First-principles data

TaW3C2N2 [Cm], +1.6% uniaxial strain along [001] / DFT (r2SCAN) / cell volume per atom 10.6 Å³/atom
TaPd2In [No. 123] / DFT (r2SCAN) / cell volume per atom 17.3 Å³/atom
tetragonal SrZrO3, 3 GPa / hybrid DFT (HSE06) / cell volume per atom 13.6 Å³/atom; vs experiment: SrZrO3 (Pnma) at ambient pressure: volume = 13.79 Å³/atom (diffraction)
C6H8N2O3 [C2/c], at 6 GPa / r²SCAN+D3(BJ) / cell volume per atom 7.2 Å³/atom; vs experiment: C6H8N2O3 (C2/c) at ambient pressure: volume = 9.15 Å³/atom (120 K, diffraction)
YCrFeCoC [No. 47], (001)-plane biaxial strain: -1.5% / DFT (LDA) / cell volume per atom 11.4 Å³/atom
C4H3N3 [No. 7], uniaxial strain ε = +3% along [001] / rVV10 / cell volume per atom 10.5 Å³/atom; vs experiment: unstrained C4H3N3 (Pc): volume = 10.74 Å³/atom (158 K, diffraction)
C6H14N4O6 [P21/c], +4.5% biaxial strain in the (100) plane / HSE06+D3 / cell volume per atom 8.9 Å³/atom; vs experiment: unstrained C6H14N4O6 (P21/c): volume = 9.46 Å³/atom (300 K, diffraction)
Ti4InPbN2 [No. 187], (0001)-plane biaxial strain: -1.2% / MACE-MPA-0 (machine-learned potential) / cell volume per atom 14.7 Å³/atom
Ta2Nb2SiC2 [No. 160], (0001)-plane biaxial strain: +2.4% / DFT-PBEsol / cell volume per atom 14.1 Å³/atom
LaZrPd6 [No. 123], uniaxial strain ε = +0.75% along [100] / r²SCAN-L / cell volume per atom 17.6 Å³/atom
SnS [No. 11], (010)-plane biaxial strain: +3% / DFT-PBEsol / cell volume per atom 24.0 Å³/atom; vs experiment: unstrained SnS (Pnma): volume = 24.54 Å³/atom (diffraction)
K2PdF3Cl [Amm2] / PET-MAD-S 1.6 (machine-learned potential) / cell volume per atom 19.7 Å³/atom